Simulation summary

r²SCAN run on In2PSb (P3m1) finished: volume = 30 Å³ per atom
r²SCAN run on Zr2N2O (I4/mmm) finished: volume = 18 Å³ per atom
PET-OMAD-S+D3(BJ) (machine-learned potential) run on GaAlB2N4 (Cm) finished: volume = 8 Å³ per atom
optB88-vdW run on GaAlC (F-43m) finished: volume = 14 Å³ per atom
MACE-MPA-0 (machine-learned potential) run on Ta4Ru2N3 (C2/m), +1.5% biaxial strain in the (001) plane finished: volume = 13 Å³ per atom
r²SCAN run on Sr4ZrTi3O12 (Pmmm), +0.5% biaxial strain in the (010) plane finished: volume = 13 Å³ per atom
MACE-MPA-0 (machine-learned potential) run on Zn2STe (P3m1) finished: volume = 25 Å³ per atom
r2SCAN+D4 run on alpha-NaAlO2 (R-3m) finished: volume = 9 Å³ per atom
LDA run on PbSnSe2 (R-3m) finished: volume = 26 Å³ per atom
r²SCAN run on Ge3Sn (P-4m2) finished: volume = 26 Å³ per atom
PBE run on B2 CoFe (Pm-3m), (001) plane strained biaxially by +1% finished: volume = 12 Å³ per atom [experiment: unstrained CoFe (Pm-3m): volume 11.66 Å³/atom (diffraction)]
WC run on GeZrO4 (Cmmm), uniaxial [010] strain of +1% finished: volume = 11 Å³ per atom [experiment: unstrained GeZrO4 (I41/a): volume 10.41 Å³/atom (diffraction)]
MACE-MPA-0+D3(BJ) (machine-learned potential) run on Bi3SbTe6 (R3m), (0001) plane strained biaxially by -1% finished: volume = 33 Å³ per atom
PBE+U run on LuTlNi6O8 (Pm-3) finished: volume = 11 Å³ per atom
MACE-MPA-0 (machine-learned potential) run on BaTi2HfO6 (P4/mmm) finished: volume = 12 Å³ per atom
LDA run on KRbCd2O3 (R-3m) finished: volume = 25 Å³ per atom